Crystal, Space group, System, Method, Theoretical band-gap energy [eV], measured
cobalt beryllium boride Co₅Be₂B, No. 139, -, DFT-r2SCAN, 0.00, -
sodium strontium scandium selenide NaSr₂ScSe₄, No. 65, -, DFT-HSE06, 2.59, -
intermetallic CaHg₂, No. 227, NM calculation, DFT-r2SCAN, 0.00, -
K2LiCuF6, Fm-3m, -, DFT-HSE06, 3.96, -
MgIn₂Po₄, No. 121, -, DFT-HSE06, 0.50, -
ordered K₀.₄Na₂.₆Bi, No. 139, -, DFT-HSE06, 0.25, -
sodium lutetium chloride Na₃Lu₂Cl₉, No. 1, -, DFT-HSE06, 6.57, -
titanium vanadium oxide TiVO₃, No. 161, -, r2SCAN+U+rVV10, 0.77, -
Ca₄PNCl₂, No. 166, -, DD-r2SCANH, 2.28, -
rubidium manganese selenide Rb₂Mn₃Se₄, No. 72, -, DFT-r2SCAN, 2.28, -
lithium indium bromide Li₃InBr₆, No. 12, -, DD-RSH-CAM with spin-orbit coupling, 4.72, -
dicesium oxide, No. 58, -, DFT-HSE06, 2.36, Cs2O (R-3m): band gap 2.0 eV (approximate)
intermetallic Ce₂Ni₂Al, No. 127, -, DFT-r2SCAN, 0.00, -
TlBa2RuO6, C2/m, -, DFT-r2SCAN, 0.59, -
lead hafnium oxide, No. 161, -, r2SCAN+rVV10, 3.40, "PbHfO3 (perovskite, Pbam): band gap 3.4 eV (optical measurement)"
B₃O₄F, No. 36, -, DFT-r2SCAN, 7.50, -
barium lead zirconium oxide BaPbZrO₄, No. 8, -, DFT-HSE06, 3.12, -
ordered Mg₀.₅Zn₀.₅B₂C₂, No. 10, -, DFT-HSE06, 1.67, -
intermetallic ZrAuGa, No. 216, -, r2SCANh, 1.14, -
K2NaInBi2, Ibam, -, DFT-HSE06, 0.64, -
strontium silver tin selenide SrAg₂SnSe₄, No. 23, -, HSEsol, 0.56, -
Cu2Cd3Se4, P-4m2, -, DFT-HSE06, 0.32, -
Na₂C₃O₇, No. 5, -, DFT-HSE06, 6.87, -
potassium palladium iodide K₂PdI₆, No. 139, -, HSE06 with spin-orbit coupling, 0.40, -
gallium(III) phosphate, No. 20, -, DD-r2SCANH with spin-orbit coupling, 9.57, GaPO4 (P3121): band gap 7.1 eV
corundum-type dirhodium trioxide, -, start: r²SCAN, GW (G0W0@r2SCAN), 1.62, band gap 1.4 eV (I)
LuAcS3, Cmcm, -, DFT-HSE06, 1.71, -
MgAlBO4, Pnma, -, PBE0, 9.00, -
CaLu2O2F4, P-1, -, DFT-HSE06, 6.23, -
alpha-nickel sulphide, -, -, DFT-HSE06, 2.14, "band gap 0.15 eV (hexagonal NiAs-type, low-temperature phase, single crystal, optical reflectivity)"
cerium iron boride CeFe₄B₄, No. 86, -, DFT-r2SCAN, 0.00, -
copper mercury chloride Cu₂HgCl₄, No. 111, -, DFT-HSE06, 1.72, -